First-principles data

r2SCANh run on 4H-ZnS (P63mc), +1.5% biaxial strain in the (0001) plane, other dimensions held finished: calculated smallest direct gap = 3.375 eV [experimental value: unstrained ZnS (4H, P63mc): band gap = 3.85 eV]
PBEsol+D3(BJ) run on AlGa₂P₃ (Imm2) finished: calculated smallest direct gap = 1.878 eV
HSE06 hybrid DFT run on InGaN2 (P-4m2) finished: calculated smallest direct gap = 1.441 eV [experimental value: In0.5Ga0.5N (alloy, wurtzite, P63mc): band gap = 1.75 eV (film, 295 K, optical absorption)]
r2SCAN meta-GGA run on ceria (CeO2) (Fm-3m) finished: calculated smallest direct gap = 2.258 eV [experimental value: smallest direct gap = 3.27 eV (cubic fluorite, powder, UV-vis absorption)]